DFT results

Compound	Symmetry	System	Theory	Remark	Highest-frequency Γ mode without LO–TO splitting [cm^-1]	experiment
Ca3Se2Te	P-3m1	at 2 GPa	PBEsol	without LO-TO splitting	255	-
tetragonal Bi2O2Te (bismuth oxytelluride)	No. 139	under uniaxial strain of +3% in the [001] direction, other dimensions fixed	r²SCAN	without LO-TO splitting	387	-
orthorhombic Co4Ca2B4ON	No. 65	+1.2% [100] uniaxial strain	PBEsol	without LO-TO splitting	1205	-
cubic Lu3MgO	No. 221	-	PET-OMAD-S (machine-learned potential)	without LO-TO splitting	359	-
trigonal AlGa5As6	No. 156	-	r²SCAN	without LO-TO splitting	376	-
zinc-blende gallium antimonide	No. 216	+6.75% shear deformation between [110] and [001]	PBEsol	without LO-TO splitting	222	GaSb (F-43m): highest zone-centre phonon = 226 cm⁻¹ (by Raman scattering, on a bulk sample)
orthorhombic PdPtRhZr	No. 47	-	MACE-MPA-0 (machine-learned potential)	without LO-TO splitting	196	-
rhombohedral NbSiC2	No. 160	-	PET-MAD-S 1.6 (machine-learned potential)	without LO-TO splitting	770	-
Au4Si	I-42m	-4.5% uniaxial strain along [110], other dimensions held	HSE06	without LO-TO splitting	347	-
rhombohedral TiW4Ta2	No. 166	-	PBEsol	without LO-TO splitting	275	-
orthorhombic GaSc2P	No. 63	+1% equibiaxial strain in (001)	r²SCAN	without LO-TO splitting	355	-
monoclinic RuAsTe	No. 14	+1.8% shear deformation between [100] and [010]	r²SCAN	without LO-TO splitting	297	-
cubic Cu3AsS4	No. 215	at a pressure of 0.5 GPa	SevenNet-0 (machine-learned potential)	without LO-TO splitting	280	-
orthorhombic Al3W3Nb2TaTi3	No. 44	+2% equibiaxial strain in (001)	PBEsol	without LO-TO splitting	335	-
CrNi5	F-43m	-	r²SCAN	not the ground state; without LO-TO splitting	424	-
Pb3CdSeTe3	Amm2	-	r²SCAN	without LO-TO splitting	139	-